Calculated properties

[LDA] trigonal MoSSe (P3m1), +3% (0001) biaxial strain, out-of-plane dimension fixed: calculated band gap = 0.2 eV; vs experiment: MoSSe (P3m1): optical gap 1.78 eV (film, 1 layer, 0 K, photoluminescence of the neutral exciton)
[rSCAN] tetragonal YSc₄GaN₆ (P4mm): calculated band gap = 0.4 eV
[r²SCAN] rhombohedral RuCoSi₄ (R-3m), under 20 GPa: calculated band gap = 0.0 eV
[PW91] tetragonal Fe₂Pt₃Ni₃ (P4mm): calculated band gap = 0.0 eV
[GGA-PBEsol] Re3Co3Pt2 (P-6m2), +2.25% shear strain between [11-20] and [0001]: calculated band gap = 0.0 eV
[GGA-PBEsol] Ga5InAs6 (Pmm2) (remark: doubtful: the gap is so narrow that the bands may be crossed or inverted): calculated band gap = 0.1 eV
[GGA-PBE] Cd8SSe7 (Pm): calculated band gap = 0.8 eV
[GGA-PBEsol] cubic Ru₃SnC (Pm-3m): calculated band gap = 0.0 eV
[GGA-PBEsol] orthorhombic MgZnH₂F₂ (Cmmm): calculated band gap = 0.8 eV
[HSE06@PBE] rhombohedral CsBiF₆ (R-3), (0001)-plane biaxial strain: -1%: calculated band gap = 5.1 eV
[LDA (VWN)] trigonal SnPt₂Se₆ (P-3m1), (0001)-plane biaxial strain: +3%: calculated band gap = 0.0 eV
[PW91] orthorhombic Pb₃NAs (Pnma): calculated band gap = 0.0 eV
[HSE] WTiS2Te2 (P3m1): calculated band gap = 0.0 eV
[GGA-PBEsol] orthorhombic Fe₂PdNi (Pmm2): calculated band gap = 0.0 eV
[optB88-vdW] alpha-Ga2O3 (R-3c), +2.4% biaxial strain in the (0001) plane: calculated band gap = 2.4 eV; vs experiment: unstrained Ga2O3 (α, corundum, R-3c): band gap 5.1 eV
[GGA-PBE] tetragonal CaGe₂ (I4/mmm): calculated band gap = 0.0 eV
[GLLB-SC] γ-Ge3N4 (Fd-3m): calculated band gap = 3.0 eV
[r²SCAN] rhombohedral Ba₂BiTaO₆ (R-3): calculated band gap = 2.9 eV; vs experiment: Ba2BiTaO6 (R-3): band gap 3.2 eV (film, 40 nm, optical absorption)
[LDA] Bi₂Se₂Te, sheet: calculated band gap = 1.1 eV
[GGA-PBEsol] BaSrZr2O6 (P4/mmm): calculated band gap = 3.2 eV
[r²SCAN] monoclinic Cd₃Zn₅O₈ (Pm): calculated band gap = 0.6 eV
[HSE] trigonal MgZnO₂ (P3m1): calculated band gap = 3.4 eV; vs experiment: MgZnO2 (alloy, P63mc): band gap 4.5 eV (film)
[GGA-PBE] rhombohedral Fe₃PtNi₃ (R3m), (0001)-plane biaxial strain: +1.2%: calculated band gap = 0.0 eV
[GGA-PBE] RuIrCo (P3m1), +2% uniaxial strain along [11-20]: calculated band gap = 0.0 eV
[LAK] orthorhombic IrCu₂Al₃ (Fmm2): calculated band gap = 0.0 eV
[LDA] orthorhombic Cu₂HgSiTe₄ (Ama2) (remark: doubtful: the gap is so narrow that the bands may be crossed or inverted): calculated band gap = 0.1 eV
[LDA] trigonal PbGeCTe (P3m1), constrained to the PbGeCSe lattice: calculated band gap = 0.0 eV
[GGA-PBE] LaPdRuSn2 (I-4m2), +1.6% uniaxial strain along [001]: calculated band gap = 0.0 eV
[GW (G₀W₀@PBE)] trigonal B₂NP (P3m1), (11-20)-plane biaxial strain: +2%: calculated band gap = 1.2 eV
[LDA] Sn2SeTe3 (P3m1): calculated band gap = 0.0 eV
[SCAN] trigonal YAl₃B₂N₆ (P3m1), constrained to the InAl₃B₂N₆ lattice: calculated band gap = 2.8 eV
[GGA-PBE] monoclinic ZrTiO₄ (P2₁/m): calculated band gap = 3.1 eV; vs experiment: ZrTiO4 (alloy, Pbcn): band gap 3.65 eV (diffuse reflectance at room temperature)